compound, space group, case, method, remark, result, experimental value
Hf3Ni4Ge4, Immm, -, r²SCAN, -, heat of formation -0.70 eV atom⁻¹, -
Mg15BeTe8S8, C2, -, HSEsol, -, heat of formation -1.23 eV atom⁻¹, -
PmAg3Te3, R-3, -, r2SCAN+rVV10, -, heat of formation -0.66 eV atom⁻¹, -
Sc6GeS5, C2/m, (10-1) surface, r²SCAN, "on (10−1), N next to Sc, H to Ge and Sc", "Ea(NH3* dissociation, r2SCAN) 1.22 eV; r2SCAN activation energy for NH3 dissociation from the gas phase 0.30 eV; r2SCAN energy of NH3 fragments coadsorbed on neighboring sites -0.16 eV; r2SCAN TS energy for NH3 dissociation relative to the gas-phase molecule and clean surface 0.297 eV", -
Sc5BSe4, I4/m, "neutral selenium vacancy (VSe), Se-rich conditions", r²SCAN, -, defect formation energy 4.42 eV, -
ZnHf3N2, P6_3/mmc, -, r²SCAN, -, heat of formation -1.32 eV atom⁻¹, -
Ba2HfO4, I4/mmm, -, r2SCAN+rVV10, -, heat of formation -3.51 eV atom⁻¹, -
Zr5Sn3O, P6_3/mcm, (0001)-oriented surface, PBEsol, -, surface energy per unit area 1.53 J m⁻², -
Ti5VRh6, P4/mmm, -, r²SCAN, -, ρ 8.59 g/cm³; energy relative to competing phases 57 meV/atom; cohesion energy 5.79 eV atom⁻¹; density of states at the Fermi level 1.03 per eV per atom, -
YZr4N5, C2/m, neutral nitrogen vacancy (VN), r²SCAN, -, change in net spin moment caused by a single vacancy 0.00 Bohr magnetons, -
Y2Ir2Al, Immm, (001)-oriented surface, r²SCAN, -, work function Φ 2.61 eV, -
Sc4SeS3, Cmmm, -, LDA, -, incompressibility 112 GPa, -
ZrTi4N6, Cmcm, (130)-oriented surface, r²SCAN, -, surface energy per unit area 1.61 J m⁻², -
Mn2NbS6, R-3, -, r2SCAN+rVV10, the magnetic order is undecided, maximum atomic magnetic moment μ_max 2.67 Bohr magnetons; saturation magnetic polarisation Js 0.35 T; abs(P(EF)) 100 %; FM stabilisation energy against the most favourable competing order 1 meV per magnetic atom, -
Zn3N2, Ia-3, -, HSE06, -, theoretical Eg 0.96 eV, "Zn3N2 (cubic anti-bixbyite, Ia-3): optical gap 1.31 eV (film, optical transmittance and reflectance)"
Na8Tl7Ni8FeF48, P312, (10-11)-oriented surface, r²SCAN, -, surface energy per unit area 0.47 J m⁻², -
Zr15OsO32, P1, -, HSE06, -, theoretical Eg 2.08 eV, -
NaNi6Ge4, P-6m2, -, r²SCAN, −2.40 eV on another face, HCOO adsorption energy (r2SCAN) -2.66 eV, -
TaNb15B16, Cmm2, (001)-oriented surface, r²SCAN, -, surface energy per unit area 3.46 J m⁻², -
TaRhP, Pnma, -, r²SCAN, -, modulus of elasticity in shear 82 GPa; tensile modulus 222 GPa, -
Hf2V3Co, R-3m, "(02-21)-oriented surface, nonmagnetic calculation", r²SCAN, -, work function Φ 4.14 eV, -
half-Heusler LiMgSb, F-43m, -, HSE06, -, theoretical Eg 1.44 eV, -
FeGe15Te8Se8, P1, -, r²SCAN, -, maximum atomic magnetic moment μ_max 3.34 Bohr magnetons; saturation magnetic polarisation Js 0.00 T; FM stabilisation energy against the most favourable competing order -7 meV per magnetic atom, -
CaAl4S7, Pmn21, -, r²SCAN, -, average volume per atom 23.9 A^3/atom, -
DyNbO4, I4_1/a, interstitial chlorine atom (Cl_i), "the study of a defect (r2SCAN, against HSE06's band edges)", -, "defect formation energy E_f (EF at midgap, most favorable chemical potentials) 4.69 eV; interstitial formation energy at mid-gap (elemental reference) 3.49 eV", -
Na6In5SnSb6, P31m, -, r²SCAN, -, average volume per atom 32.1 A^3/atom, -
CaTi2Ir2, I4/mmm, -, r²SCAN, -, net magnetic moment μ 0.00 μ_B/atom, -
Dy3SbO3, C2/m, (100)-oriented surface, band alignment in G0W0 (on r2SCAN's bands), about 0.5 eV more on a face of like energy; 4f levels left out, "ionization energy (G0W0) 3.41 eV; EA (G0W0) 2.03 eV; hole barrier height from Si (G0W0, most stable facet) -2.53 eV; quasiparticle barrier height min(Φe, Φh) from Si at the G_0W_0 level -2.53 eV", -
Y2Fe14Ga3C2, C2/m, -, r²SCAN, -, incompressibility 136 GPa, -
K2LiAlP2, Ibam, -, HSE06, -, theoretical Eg 2.64 eV, -
Al5As3Se3, Pmm2, -, r²SCAN, -, heat of formation -0.79 eV atom⁻¹, -
Na3NbO4, C2/m, -, r2SCAN+rVV10, -, incompressibility 79 GPa, -